crystal & symmetry & case & theory & remark & result & lab value \\
\hline
tetragonal beryllium telluride (BeTe) & #136 & at 4 GPa & hybrid DFT (HSE06) & - & theoretical band gap 2.4 eV & BeTe (zinc blende, F-43m) at ambient pressure: band gap 2.8 eV (300 K, indirect, optical reflection) \\
MgLuNO & P4/mmm & - & MACE-MPA-0 (machine-learned potential) & - & bulk modulus 182 GPa & - \\
monoclinic YFAt$_{2}$ & #8 & - & PET-MAD-S 1.6+D3(BJ) (machine-learned potential) & - & volume 30 Å³/atom & - \\
tetragonal LaLuCu$_{2}$O$_{2}$Se$_{2}$ & #99 & biaxially strained by +1% in the (100) plane & hybrid DFT (HSE06) & - & theoretical smallest direct gap 2.028 eV & - \\
tetragonal Cs$_{2}$PtF$_{4}$Cl$_{2}$ & #139 & - & DFT (r2SCAN) & - & lowest optical phonon at the zone centre (negative if imaginary) 35.19 cm⁻¹; mean electronic relative permittivity 2.692; long-wavelength refractive index (mean over directions) 1.641; birefringence (extraordinary less ordinary index) 0.159 & - \\
orthorhombic niobium silicide (NbSi$_{2}$) & #63 & (001) plane strained biaxially by +2.4%, remaining dimensions unchanged & DFT (r2SCAN) & without LO-TO splitting & top optical phonon 416 cm-1 & - \\
zinc blende ZnO & - & -2.4% strain along [110], no Poisson relaxation & hybrid DFT (HSE06) & - & lowest optical phonon at the zone centre (negative if imaginary) 401.9 cm⁻¹ & - \\
tetragonal Au$_{3}$AgCu$_{2}$ intermetallic & #123 & - & DFT (r2SCAN) & without LO-TO splitting & top optical phonon 190 cm-1 & - \\
CdInGaSe2Te2 & C2 & at 3 GPa & DFT (PBEsol) & doubtful & mean electronic relative permittivity 9.777; long-wavelength refractive index (mean over directions) 3.127 & - \\
Ir2PtNi & Pmmm & - & DFT (PBEsol) & - & density of states within about 0.2 eV of the Fermi level 1.283 states/eV per atom; mean Fermi velocity 3.009 10⁵ m/s; shear modulus (Hill average) 140.8 GPa; Young's modulus (Hill average) 368.8 GPa; Poisson's ratio (Hill average) 0.310; longitudinal speed of sound in a polycrystal 5.099 km/s & - \\
trigonal AsNO & #145 & - & RS-DDH & - & theoretical smallest direct gap 4.886 eV & - \\
WV2C2Si & P63/mmc & - & DFT (PBEsol) & - & density 8.575 g/cm³; mean distance to the nearest neighbour 2.131 Å; lattice constant a 2.978 Å; lattice constant c 17.03 Å; mean distance from the V site to its 3 nearest neighbours 2.016 Å & - \\
Zn2SnSe4 & I-4 & - & SevenNet-l3i5+D3(BJ) (machine-learned potential) & - & energy of formation -0.5 eV/atom & - \\
Ga5N2AsSb2 & Cm & - & DFT-LDA & - & density of states within about 0.2 eV of the Fermi level 0.086 states/eV per atom & - \\
monoclinic Li$_{3}$Au$_{3}$HF$_{5}$ & #8 & - & DFT (PBEsol) & - & elastic Debye temperature 228.7 K & - \\
zeta′-Au$_{5}$Sn & - & at 20 GPa & hybrid DFT (HSE06) & without LO-TO splitting & top optical phonon 179 cm-1 & - \\
hexagonal LiIO$_{3}$ & - & biaxially strained by -0.8% in the (0001) plane & DFT (PBEsol) & - & volume 13 Å³/atom & unstrained LiIO3 (P63): volume 13.44 Å³/atom (diffraction) \\
tetragonal indium gallium aluminum phosphide (In$_{2}$GaAlP$_{4}$) & #115 & - & PET-OMat-S+D3(BJ) (machine-learned potential) & - & energy of formation -0.3 eV/atom & - \\
orthorhombic Ag$_{2}$Al intermetallic & #65 & - & EAM (force field) & doubtful: it relaxed to a cell whose proportions differ from the given one's by over 8% & lowest optical phonon at the zone centre (negative if imaginary) 97.20 cm⁻¹ & - \\
monoclinic Al$_{2}$Ga$_{2}$TeSe$_{2}$S & #6 & - & mTASK & - & hole mass (harmonic mean over directions) 0.543 m_e & - \\
tetragonal Y$_{3}$Ru$_{2}$In intermetallic & #123 & - & DFT (PBEsol) & - & density of states within about 0.4 eV of the Fermi level 0.549 states/eV per atom & - \\
orthorhombic hafnium ruthenium nitride (Hf$_{2}$RuN) & #71 & - & DFT-LDA & - & theoretical band gap 0.0 eV & - \\
GaInNAs & Pmn21 & - & DFT (PBEsol) & - & density of states within about 0.4 eV of the Fermi level 0.032 states/eV per atom; shear modulus (Hill average) 45.92 GPa; Young's modulus (Hill average) 118.5 GPa; highest zone-centre vibration of the computed cell 564.3 cm⁻¹; Poisson's ratio (Hill average) 0.290; Vickers hardness (empirical estimate) 6.934 GPa & - \\
monoclinic zinc mercury tungsten oxide (ZnHgWO$_{4}$) & #9 & - & DFT (r2SCAN) & - & hole mass (harmonic mean over directions) 0.747 m_e; highest zone-centre vibration of the computed cell 914.5 cm⁻¹; energy of mixing from Zn2WO4 and Hg2WO4 in the C2/c structure -103.7 meV/atom & - \\